rev-vdW-DF2 gives monoclinic Se (P2_1/c) (-1% biaxial strain in the (001) plane) a volume of 29.1 Å³ per atom. In experiments on unstrained Se (P21/c), the volume is 30.13 Å³/atom (diffraction).
GGA-PBEsol gives hexagonal iron chromium germanide (FeCrGe) (P6_3/mmc) a volume of 12.4 Å³ per atom.
MACE-MPA-0 (machine-learned potential) predicts that hexagonal intermetallic LiCu3In2 (P-6m2) has a volume of 18.7 Å³ per atom.
MACE-MPA-0 (machine-learned potential) gives rhombohedral ordered Ge0.5Sn0.5N (R-3m) a volume of 13.5 Å³ per atom.